Crystal, Symmetry, System, Functional, Remark, Highest optical phonon frequency at Γ [cm-1], measured
Cd2HgMgTe4, P-42m, pressurized to 3 GPa, DFT (LDA), without LO-TO splitting, 287, -
NaAlH4, Cmcm, on the lattice of NaGaH4, GAM, without LO-TO splitting, 1813, unstrained NaAlH4 (I41/a): highest zone-centre phonon 1762 cm⁻¹ (Raman)